DFT results

Compound & Symmetry & System & Functional & Result & expt. \\
\hline
orthorhombic Zn3MgO4 & Amm2 & - & HSE06 & calculated E_g^dir 3.064 eV & Zn3MgO4 (alloy, P63mc): band gap 3.83 eV (film, optical absorption) \\
Ta2W4Mo & R-3m & +1.6% uniaxial strain along [0001] & PET-MAD-S 1.6 (machine-learned potential) & lowest Γ-point phonon frequency excluding acoustic modes (imaginary reported as negative) 114.2 cm-1 & - \\
monoclinic Cu4Ca2SeS3 & Cm & - & r²SCAN-L & hole conductivity effective mass (directional harmonic mean) 0.476 m_e & - \\
monoclinic Ni3Ti2 & C2/m & - & r2SCAN & calculated density 7.207 g/cc; nearest-neighbor distance averaged over all atoms 2.466 Å; unit-cell parameter a 8.185 Å; b-axis lattice constant 3.581 Å; c 5.841 Å; β (conventional cell) 133.0 deg & - \\